{"formula": "Al2GaP3", "sg": "C222", "xc": "PET-OMAD-S (machine-learned potential)", "remark": "without LO-TO splitting", "highest Γ-point phonon frequency [cm-1]": 438}
{"formula": "Rh2MgCaC2", "sg": "Fmmm", "xc": "DFT-r2SCAN", "min. optical phonon freq. at Γ (imag. as negative) [cm-1]": 17.36}
{"formula": "InPO2", "sg": "R-3m", "xc": "optB86b-vdW", "cell volume per atom [Å³/atom]": 14}
{"formula": "IrAgK2Cl6", "sg": "P-3m1", "case": "+1% uniaxial strain along [1-100], other dimensions held", "xc": "DFT-HSE06", "mean NN distance [Å]": 2.575, "smallest first-neighbour distance of chlorine [Å]": 2.355, "maximum first-shell Cl–neighbour separation r_max [Å]": 2.355}
{"formula": "NbVP2", "sg": "Pmc2_1", "case": "on the lattice of VWP2", "xc": "DFT-PBEsol", "remark": "doubtful", "electrical resistivity at 300 K [μΩ·cm]": 54}
{"formula": "CdSiBi2", "sg": "I-42d", "case": "+2% uniaxial strain along [100]", "xc": "optPBE-vdW", "E_strained − E_unstrained [meV atom⁻¹]": 1.151, "uniaxial stress (tension positive) [GPa]": 0.549}
{"formula": "Cu3WTi4", "sg": "P4/mmm", "xc": "MACE-MPA-0 (machine-learned potential)", "min. optical phonon freq. at Γ (imag. as negative) [cm-1]": 72.98}
{"formula": "FeSi-type RuGe", "xc": "optB88-vdW", "remark": "doubtful: the gap is so narrow that the bands may be crossed or inverted", "calculated band gap [eV]": 0.1, "expt.": "band gap 0.15 eV (B20 cubic, ceramic, electrical resistivity)"}
{"formula": "PtTa", "sg": "P4/nmm", "xc": "DFT-r2SCAN", "electrical resistivity at 300 K [μΩ·cm]": 14}
{"formula": "Al2B3As3Sb2", "sg": "Imm2", "case": "at 4 GPa", "xc": "MS1", "density of states within about 0.2 eV of the Fermi energy [states/eV per atom]": 0.053}
{"formula": "Al5RhTi2", "sg": "Cmmm", "xc": "optB88-vdW", "ΔHf [eV/atom]": -0.6}
{"formula": "AlPtW6", "sg": "Pm-3", "xc": "DFT-HSE06", "K0 [GPa]": 304}